{"formula": "intermetallic TaFeRh2", "sg": "P4/mmm", "xc": "DFT-PBEsol", "net spin moment [μB per atom]": 0.4}
{"formula": "barium lithium silver arsenide (Ba4Li3AgAs4)", "sg": "Imm2", "xc": "PET-OMat-S+D3(BJ) (machine-learned potential)", "ΔH_f [eV atom⁻¹]": -0.9}
{"formula": "InGaSbAs", "sg": "Pm", "xc": "SevenNet-l3i5 (machine-learned potential)", "lowest q = 0 optical phonon frequency ν_opt (minus sign if imaginary) [cm^-1]": 39.06}
{"formula": "intermetallic PtZnAg2", "sg": "P-6m2", "case": "lattice fixed to that of PtAuAg2", "xc": "DFT-PBEsol", "ρ_ab (phonon-limited, 300 K) [μΩ-cm]": 5.546, "phonon-limited resistivity along the c axis at 300 K [μΩ-cm]": 10.03, "e-ph coupling constant": 0.276, "electronic mean free path ℓ at 300 K [nm]": 15.87}
{"formula": "HfSeH2", "sg": "R3m", "case": "biaxially strained by -2.25% in the (0001) plane, cell otherwise fixed", "xc": "vdW-DF3-opt1", "remark": "without LO-TO splitting", "top zone-centre optical mode [cm^-1]": 1516}
{"formula": "MgTe", "sg": "R3m", "xc": "DFT (LDA)", "computed smallest direct gap [eV]": 2.407, "experimental value": "MgTe (F-43m): band gap 3.5 eV (quoted in the Experimental column of Table 1)"}
{"formula": "intermetallic VW3", "sg": "I4/mmm", "xc": "PBEsol+DMFT", "maximum long-time d-shell magnetic moment in the paramagnetic phase [μB]": 0.000, "maximum short-time (τ = 0) d-shell moment [μB]": 1.786, "quasi-particle mass in units of the bare band mass": 1.063}
{"formula": "Li2BeSiSe4", "sg": "I-4", "xc": "WC", "remark": "doubtful: it includes the strain energy of another functional's geometry", "ΔH_f [eV atom⁻¹]": -0.9}
{"formula": "ordered Ba0.25Sr0.25Ca0.5AuZn", "sg": "C2/m", "xc": "DFT-PBEsol", "mean bond length at the Ba site for 14-fold coordination [Å]": 3.531, "mean bond length at the Sr site for 14-fold coordination [Å]": 3.508}
{"formula": "scandium copper indium silicide (Sc3CuIn3Si2)", "sg": "P-62m", "xc": "PET-OMAD-S (machine-learned potential)", "V/N [Å^3/atom]": 19}
{"formula": "HSbS2", "sg": "C2/m", "case": "+0.8% isotropic strain within the (010) plane", "xc": "r2SCAN+D3(BJ)", "remark": "without LO-TO splitting", "top zone-centre optical mode [cm^-1]": 2607}
{"formula": "Ir2Cu", "sg": "I4/mmm", "xc": "DFT (r2SCAN)", "V/N [Å^3/atom]": 14}
{"formula": "ordered WS0.5TeSe0.5", "sg": "Cm", "xc": "rVV10", "remark": "doubtful: it relaxed to a cell whose proportions differ from the given one's by over 8%", "V/N [Å^3/atom]": 23}
{"formula": "intermetallic Ni2AgZn", "sg": "P4/mmm", "xc": "hybrid DFT (HSE06)", "ΔH_f [eV atom⁻¹]": 0.0}
{"formula": "Mg2SrS3", "sg": "P-3m1", "xc": "DFT (r2SCAN)", "harmonic average of the effective mass of holes over crystal directions [m_0]": 0.517, "Hill-averaged shear modulus G_H [GPa]": 42.23, "Young's modulus E in the Hill approximation [GPa]": 105.1, "elastic modulus C11 [GPa]": 118.7, "elastic modulus C12 [GPa]": 43.83}
{"formula": "ZnCdCl4", "sg": "P2221", "xc": "DFT-PBEsol", "harmonic average of the effective mass of holes over crystal directions [m_0]": 1.207}